DFT results

formula & space group & case & theory & remark & result & expt. \\
\hline
defect chalcopyrite mercury thiogallate & I$\bar{4}$ & - & r2SCAN+D3 & - & lattice constant a 5.547 Å; unit-cell edge length c 10.188 Å & a = 5.507, c = 10.23 Å (defect chalcopyrite, 298 K) \\
jeppeite (potassium hexatitanate) & - & - & vdW-DF2 & - & lattice constant a 15.950 Å; cell parameter along the b axis 3.840 Å; unit-cell edge length c 9.382 Å; unit cell parameter beta 100.13 ° & - \\
wolframite-type manganese(II) tungstate & - & - & r2SCAN+rVV10 & - & C33 284 GPa; C44 69.6 GPa; C66 43.7 GPa & - \\
NbFeSb & F-43m & - & r2SCAN+D4 & - & longitudinal velocity of sound 5.91 km s⁻¹; transverse sound velocity 3.23 km s⁻¹; Debye temp. 413 K & Debye temperature = 375 K (polycrystal, calorimetric, C/T vs T² fit below 11 K) \\
TiRh & P4/mmm & - & DFT-r2SCAN & - & volume 14.7 Å^3/atom & volume = 14.60 Å³/atom (diffraction) \\
rock-salt SrTe & Fm-3m & on the r2SCAN+rVV10 structure & G₀W₀@r2SCAN, plus r2SCAN's shift by spin-orbit coupling & - & theoretical lowest direct bandgap 3.87 eV & smallest direct gap = 3.6 eV (optical spectroscopy) \\
β-magnesium silicide & - & - & revPBE+D3 & - & bulk elastic modulus 61 GPa & bulk modulus = 55 GPa (Voigt average from measured stiffnesses) \\
Ag$_{2}$PdO$_{2}$ & Immm & - & DFT-HSE06 & - & theoretical energy gap 0.99 eV & - \\
CsBi$_{3}$Se$_{5}$ & Pnma & using the r2SCAN-rVV10 relaxed structure & G₀W₀@PBE & - & theoretical energy gap 1.53 eV & - \\
potassium hydroxide & P2$_{1}$/c & structure from r2SCAN relaxation & diffusion Monte Carlo & - & atomization energy per atom 3.46 eV/atom & KOH (P21/m): cohesive energy = 980.82 kJ/mol, or 3.3885 eV per atom (enthalpy of atomisation at 298 K) \\
NaCl-type cesium fluoride & - & - & vdW-DF-cx & - & volume 26.9 Å^3/atom & volume = 27.11 Å³/atom (diffraction) \\
1T-zirconium(IV) sulfide & - & - & DFT-PBE & the highest of several in any direction & ω$_{LO}$(Γ) 333 1/cm & - \\
GdPt & Pnma & - & PET-OMATPES (a learned potential that was trained on r2SCAN), at its own relaxed structure and not DFT's & - & volume 22.6 Å^3/atom & volume = 22.25 Å³/atom (diffraction) \\
potassium ferrite & Pbca & - & r2SCAN+rVV10 & - & lattice constant a 5.514 Å; cell parameter along the b axis 11.081 Å; unit-cell edge length c 15.868 Å & a = 5.577, b = 11.227, c = 15.89 Å (diffraction, on the paper's own axes) \\
FeGa3 & P42/mnm & - & DFT-PBE & - & lattice constant a 6.265 Å; unit-cell edge length c 6.573 Å & a = 6.267, c = 6.56 Å (tetragonal, powder XRD) \\
alpha-lithia & - & - & r2SCAN+D4 & - & G (polycrystalline average) 77.4 GPa; polycrystalline elastic modulus E 180 GPa; ν$_{iso}$ 0.161; C11 221 GPa; C12 21.9 GPa; C13 21.9 GPa & Young's modulus = 140 GPa (ceramic), C11 = 202 GPa (300 K, inelastic neutron scattering), C12 = 21.5 GPa (300 K, inelastic neutron scattering) \\
YNiSb & F-43m & - & rev-vdW-DF2 & - & volume 21.1 Å^3/atom & volume = 20.96 Å³/atom (diffraction) \\
BaMn$_{2}$P$_{2}$ & I4/mmm & - & rev-vdW-DF2 & - & m$_{spin}$(Mn) 1.44 μB & ordered moment = 4.2 μB (ThCr2Si2-type tetragonal, powder, for Mn, neutron diffraction) \\
type-I clathrate Ba$_{4}$Cu$_{3}$Ge$_{20}$ & - & - & MS2 & - & ΔH$_{f}$ -0.30 eV/atom & - \\
Bi$_{2}$Ge$_{3}$O$_{9}$ & P6$_{3}$/m & - & PBE+D3 & - & C33 73.9 GPa; C44 27.0 GPa; C66 41.0 GPa & - \\
orthorhombic tantalum(V) nitride & - & - & DFT-r2SCAN & - & frequency of the highest optical mode at Γ with LO–TO splitting 962 1/cm & - \\
AlBr3 & P21/c & - & r2SCAN0 & - & ΔH$_{f}$ -1.33 eV/atom & formation enthalpy = -527.2 kJ/mol, or -1.366 eV/atom (monoclinic, 298 K) \\
boron carbide & Cm & - & DFT-r2SCAN & in the model cell's axes, which needn't be the real crystal's & C11 522 GPa; C12 96.9 GPa; C13 92.2 GPa; C33 576 GPa; C44 216 GPa; C66 197 GPa & - \\
BaZnF4 & Cmc21 & - & DFT (LDA) & - & C33 84.5 GPa; C44 21.9 GPa; C66 31.2 GPa & - \\
C14 YOs$_{2}$ & P6$_{3}$/mmc & - & LAK & - & total magnetic moment per atom 0.24 Bohr magnetons per atom & - \\
A15 V3Si & Pm-3n & - & rVV10 & - & m$_{spin}$(V) 0.00 μB & - \\
CrB-type niobium monoboride & Cmcm & - & LAK & - & ΔH$_{f}$ -0.85 eV/atom & - \\
Sr$_{5}$Nb$_{4}$O$_{15}$ & P$\bar{3}$c1 & - & PBE0 & of the electrons alone, at long wavelengths & refractive index 2.05; birefringence 0.126 & - \\
palladium & - & - & r2SCAN+D4 & - & bulk elastic modulus 190 GPa & bulk modulus = 189 GPa (fcc, 293 K, adiabatic) \\
delafossite silver indium oxide & - & - & DFT-PBE & - & lattice constant a 3.336 Å; unit-cell edge length c 19.087 Å & a = 3.277, c = 18.887 Å (3-layer polytype, powder XRD) \\
Er$_{2}$CdS$_{4}$ & Fd$\bar{3}$m & - & optB86b-vdW & - & lattice constant a 11.127 Å & a = 11.1 Å (experimental value from ICSD) \\
hexagonal hafnium diboride & - & - & revPBE & - & C33 430 GPa; C44 249 GPa; C66 258 GPa & - \\